{"formula": "ScGa2AlO6", "sg": "R3", "case": "R3 order with 54% unlike pairs", "xc": "r²SCAN", "remark": "doubtful: it includes the strain energy of another functional's geometry", "energy relative to the R3 ordering with 46% unlike pairs [meV atom⁻¹]": -0.718}
{"formula": "MoVN2", "sg": "No. 123", "case": "P = 20 GPa", "xc": "PW91", "average vF [10⁵ m/s]": 4.638}
{"formula": "PbSnS2", "sg": "No. 156", "xc": "rev-vdW-DF2", "remark": "doubtful", "effective mass of electrons [mₑ]": 0.42}
{"formula": "CdIn2Se4", "sg": "Fd-3m", "case": "on the lattice of CdIn2S4", "xc": "GGA-PBE", "average nearest-neighbor distance ⟨dNN⟩ [Å]": 2.576, "average distance from the Se site to its 4 nearest neighbors [Å]": 2.637}
{"formula": "Ag3As (silver arsenide)", "sg": "No. 194", "xc": "GGA-PBEsol", "E_form [eV/atom]": 0.13}
{"formula": "GeO2 (germanium dioxide)", "sg": "No. 5", "experiment": "GeO2 (P42/mnm): volume 9.22 Å³/atom (diffraction)", "xc": "rigid-ion Morse (force field)", "mean atomic volume [Å^3/atom]": 22.4}
{"formula": "CoNiAu2Sn4", "sg": "C2/m", "case": "-1.5% biaxial strain in the (001) plane", "xc": "r²SCAN", "mean atomic volume [Å^3/atom]": 19.2}
{"formula": "KAgCl2 (potassium dichloroargentate)", "sg": "No. 164", "case": "lattice fixed to that of RbAgCl2", "xc": "PW91", "effective mass of electrons [mₑ]": 0.40}
{"formula": "InScAl4N6", "sg": "No. 156", "xc": "MACE-MPA-0 (machine-learned potential)", "E_form [eV/atom]": -1.17}
{"formula": "AgSbBr4", "sg": "P2/m", "case": "at 1 GPa", "xc": "PBE0@PBE", "calculated Eg (direct) [eV]": 3.148}
{"formula": "TaNbAsP", "sg": "No. 8", "case": "uniaxial [010] strain of -2.4%", "xc": "GGA-PBE", "mean atomic volume [Å^3/atom]": 16.7}
{"formula": "MoW3Se6Te2", "case": "two-dimensional crystal, +2% in-plane uniaxial strain perpendicular to the shortest lattice vector, other dimensions fixed", "xc": "Stillinger-Weber (force field)", "strain energy [meV atom⁻¹]": 4.559, "uniaxial stress as force per unit width (positive for tension) [N/m]": 2.211}